Calculated properties

Q: What does HSE06+D3 give for chalcopyrite ZnSnAs2?
A: The volume is 24.4 Å³/atom.
Experiment gives it a volume of 25.04 Å³/atom (diffraction).

Q: What does HSE give for monoclinic rubidium gallium telluride (Rb3GaTe3) (C2/m)?
A: The calculated band gap is 2.45 eV.